DFT results

| Compound | Space group | measured | Method | Calculated VBM–CBM gap [eV] |
|---|---|---|---|---|
| defect stannite ZnIn₂Se₄ | I4̄2m | ZnIn2Se4 (I-42m): band gap 1.82 eV (film, 293 K, optical absorption) | r²SCAN+rVV10 | 1.3 |
| LiFe(SeO₄)₂ | C2/m | - | HSE06 | 3.5 |
| Ba2Mg3F10 | C2/m | - | HSE06 | 9.5 |
| C₁₇H₁₃BF₂N₂O | P1̄ | - | HSE06 | 2.5 |
| Sc₂NpO₆ | P4₂/mnm | - | r²SCAN+U | 2.6 |
| TaIr3 | P63/mmc | - | r2SCAN | 0.0 |
| Sr₂NiGa₇ | P4̄m2 | - | r2SCAN | 0.0 |
| La₆FeBr₁₀ | P4₁ | - | HSE06 | 1.2 |
| C₁₃H₁₉N₃O₅ | P2₁ | - | HSE06 | 4.2 |
| LaMg₂In₂ | I4/mmm | - | r2SCAN | 0.0 |
| Co₂NiInN | P4/mmm | - | HSE06 | 0.0 |
| SrGdCuTe₂Se | Cmcm | - | HSE06 | 1.2 |